Computed values

## Si2GeSn [Pmm2, #25], biaxially strained by +1% in the (001) plane
DFT-PBE results
remark: without LO-TO splitting
highest phonon wavenumber at q = 0 (without LO–TO splitting): 422 cm^-1

## CuF2 (copper(II) fluoride), 2D form, biaxial strain ε∥ = +1.2%
RPBE+D3 results
direction-averaged hole mass mh (harmonic mean): 2.033 m₀
highest spin moment of any atom: 0.690 μB

## PbSiCSn [Pmm2, #25], keeping the GeSiCSn lattice
DFT-PBEsol results
average distance from each atom to its closest neighbor: 2.089 Å
Pb-site bond length averaged over the 2 nearest neighbours: 2.500 Å

## Pb2ZrSnO6 [Pmm2]
DFT-PBEsol results
volume: 14.1 Å³/atom

## CoNiSi4 [R-3m], +0.75% uniaxial strain along [0001]
revTPSS results
calculated energy band gap: 0.00 eV

## Ca3Pd2Ni2Bi8 [Pbam, #55]
DFT-PBE results
unit cell dimension a: 10.79 Å
unit-cell edge length b: 16.91 Å
cell parameter along the c axis: 4.236 Å

## As2Se3 (arsenic triselenide), 2D form, uniaxially strained by -1.6% along a shortest lattice vector
DFT-PBEsol results
ionization potential: 5.16 eV

## Mo4SeTe7 [P3m1, #156], biaxially strained by +1.5% in the (0001) plane
DFT (LDA) results
strain energy per atom: 5.693 meV atom⁻¹
average in-plane normal stress (+ tensile, − compressive): 2.475 GPa

## quartz (silica) [P3221, #154]
DFT-HSE06 results
calculated energy band gap: 7.50 eV
observed: band gap = 8.6 eV (XPS valence edge plus core-level electron energy loss onset)

## Ag2Li3Cl4Br [R3m, #160]
MACE-MPA-0 (machine-learned potential) results
volume: 24.9 Å³/atom

## betaII-lithium orthovanadate
DFT-PBE results
calculated direct gap Eg,dir: 3.994 eV
observed: optical gap = 3.87 eV (single crystal, UV-visible transmission edge)

## InAlAsSb [R3m, #160], biaxially strained by -1.2% in the (0001) plane
PET-OMAD-S (machine-learned potential) results
lowest Γ-point phonon frequency excluding acoustic modes (imaginary reported as negative): 42.55 cm^-1